According to r2SCAN meta-GGA, TaGe (space group F-43m) has a density of states within about 0.2 eV of the Fermi level of 0.689 states/eV per atom and a mean Fermi velocity of 4.349 10⁵ m/s.
According to MACE-MPA-0 (machine-learned potential), goethite (HFeO2) (space group Pnma) (+1% uniaxial strain along [100]) has a volume of 9.2 Å³/atom. When unstrained HFeO2 (Pnma) is measured, the volume is 8.63 Å³/atom (273 K, diffraction).
According to PET-MAD-S 1.6 (machine-learned potential), B2 NiAl (+0.8% biaxial strain parallel to (110)) has a lowest optical phonon at the zone centre (negative if imaginary) of 288.2 cm⁻¹.
At the r2SCAN meta-GGA level, tetragonal YFe2B2 (space group I4/mmm, #139) shows a magnetic moment of 0.38 μB/atom.
According to DFT (PBEsol), orthorhombic HfMoO5 (space group Pmn2_1, #31) (under 2 GPa pressure) has an electron effective mass of 1.00 m_e.
At the rigid-ion Morse (force field) level, rock-salt ZnO (space group Fm-3m, #225) (+3% biaxial strain parallel to (001)) shows an energy relative to the unstrained cell of 15.47 meV/atom and a mean in-plane stress, positive in tension of 8.354 GPa.
At the HSE06@PBE level, monoclinic HfZrBr4Cl4 (space group P2, #3) (uniaxial strain ∥ [100]: +1.5%) shows a theoretical smallest direct gap of 4.346 eV.
According to DFT (PBE), tetragonal MgVPCl (space group P4/mmm, #123) has a largest spin moment on one atom of 2.389 μB.
According to GFN1-xTB (tight binding), monoclinic ordered CuCl0.25I0.75 (space group Cm, #8) (under 2 GPa pressure) has a theoretical band gap of 2.24 eV.
According to r2SCAN meta-GGA, galena (PbS) (space group Fm-3m, #225) (R3m starting geometry) has a theoretical band gap of 0.67 eV. When PbS (Fm-3m) is measured, the band gap is 0.42 eV (300 K).
At the WC level, a 2D sheet of In2GaSe3 (uniaxial ε = +0.5% along the shortest lattice translation) shows an electron effective mass of 0.17 m_e.
At the GW (G0W0 from PBE) level, monoclinic PbGe3Se4 (space group Pm, #6) (-1.5% biaxial strain parallel to (001)) shows a theoretical smallest direct gap of 1.000 eV.